Calculated properties

We ran PBEsol on orthorhombic Ni$_2$AuSn [Cmcm] (-1.2% uniaxial deformation along [100]) and found that its DOS within ~0.2 eV of E$_F$ is 0.531 states/eV per atom, its E(ε) − E(0) is 0.353 meV/atom and its axial stress under uniaxial loading (tensile positive) is -0.363 GPa.

When CuAu-ordered InGaP$_2$ is calculated with PBE+D3(BJ), the calculated band gap is 0.95 eV. When Ga0.5In0.5P (alloy, F-43m) is measured, the band gap is 1.98 eV.

We ran r2SCAN+rVV10 on TaNb2ReS8 [P2/m] (remark: doubtful: it includes the strain energy of another functional's geometry) and found that its E$_{form}$ is -1.03 eV/atom.

We ran rev-vdW-DF2 on 1T-TaSe2 [P-3m1] and found that its lattice constant a is 3.469 Å, its c-axis length is 6.272 Å, its ρ is 8.609 g/cm³, its ⟨d$_{NN}$⟩ is 2.606 Å, its shortest bond length from Ta to its first coordination sphere is 2.606 Å and its longest Ta bond length in the first coordination shell is 2.606 Å. Measurements on it find a = 3.475, c = 6.278 Å (powder XRD) and a density of 8.569 g/cm³ (1T).

When trigonal In$_2$AlP$_3$ [P3m1] is calculated with r2SCAN+rVV10, the min. optical phonon freq. at Γ (imag. as negative) is 50.72 1/cm.

When a 2D sheet of HfS$_2$ (uniaxially strained by +1% along a shortest lattice vector) is calculated with HSEsol, the VBM depth below vacuum is 7.03 eV.

We ran PET-OMAD-S (machine-learned potential) on orthorhombic MgAu$_3$ [Cmmm] and found that its E$_{form}$ is -0.40 eV/atom.

When monoclinic MnFePt$_2$Ni$_4$ [C2/m] (uniaxial [001] strain of +2.25%, laterally clamped) is calculated with PBE, the ⟨d$_{NN}$⟩ is 2.624 Å, the shortest bond length from Fe to its first coordination sphere is 2.624 Å and the longest Fe bond length in the first coordination shell is 2.666 Å.

We ran PBE on Ag2GaAlO4 [P-6m2] (remark: doubtful) and found that its hole eff. mass (directional harmonic avg.) is 1.349 m₀.

We ran PBEsol on monoclinic Si$_6$Ge$_3$CSn$_2$ [Cm] and found that its DOS within ~0.4 eV of E$_F$ is 0.129 states/eV per atom.

When cubic K$_2$TaSbO$_6$ [Fm-3m] is calculated with SevenNet-0 (machine-learned potential), the G$_H$ is 105.9 GPa, the Young's modulus (Voigt–Reuss–Hill average) is 257.6 GPa, the Poisson's ratio (Voigt–Reuss–Hill average) is 0.216, the isotropic aggregate V$_P$ is 6.938 km/s, the v$_t$ (polycrystal) is 4.174 km/s and the Debye temperature (elastic) is 584.0 K.

When hexagonal TaNbN$_2$ [P-6m2] is calculated with LDA+SOC (remark: doubtful: it includes the strain energy of another functional's geometry), the E$_{form}$ is -1.52 eV/atom.

When CrB-type WB (+1.5% uniaxial deformation along [001]) is calculated with r2SCAN, the longest B bond length in the first coordination shell is 1.887 Å and the mean lateral strain ε$_{lat}$ is -0.428 %.

We ran PET-MAD-S 1.6 (machine-learned potential) on hexagonal ZrMoN$_2$ [P-6m2] (+1.5% shear deformation between [1-100] and [11-20]) and found that its E(ε) − E(0) is 0.916 meV/atom and its τ is 1.870 GPa.

We ran PBEsol on hexagonal PtZn [P6$_3$/mmc] (remark: doubtful) and found that its average band velocity magnitude at E$_F$ is 5.234 10⁵ m/s.

We ran PET-MAD-S 1.6 (machine-learned potential) on ScAlO3 [R3c] and found that its mean atomic volume is 9.8 Å3/atom. Experiment gives ScAlO3 (Pnma) a volume of 9.30 Å³/atom (293 K, diffraction).

We ran PET-MAD-S 1.6 (machine-learned potential) on monoclinic Ti$_3$Cr$_3$S [Cm] (+2.4% equibiaxial strain in (010), other strain components zero) and found that its E(ε) − E(0) is 15.90 meV/atom and its mean in-plane normal stress in the tension-positive convention is 7.179 GPa.

We ran PBEsol on hexagonal CrB$_2$ [P6/mmm] (cell parameters taken from MoB$_2$) and found that its net magnetization is 0.60 μB/atom.

When YLaSiGeO7 [P1] (+3.6% biaxial strain in the (010) plane, other dimensions held) is calculated with HSE06, the calculated band gap is 5.86 eV.

When cubic GaHF [F-43m] (at 12 gigapascals) is calculated with LDA, the calculated band gap is 0.00 eV.

When orthorhombic Pb$_3$HfTi$_2$Se$_9$ [Cmmm] is calculated with PBEsol, the calculated band gap is 0.00 eV.

We ran PBE on Li2NbTaSe6 [R-3] and found that its DOS within ~0.2 eV of E$_F$ is 0.119 states/eV per atom.

When NbWMo3 [Fmm2] (+2% biaxial strain in the (001) plane, other dimensions held) is calculated with revPBE, the DOS within ~0.2 eV of E$_F$ is 0.537 states/eV per atom and the mean in-plane normal stress in the tension-positive convention is 10.18 GPa.

When trigonal InSb$_4$AlN$_6$ [P3m1] is calculated with r2SCAN, the DOS within ~0.4 eV of E$_F$ is 0.314 states/eV per atom.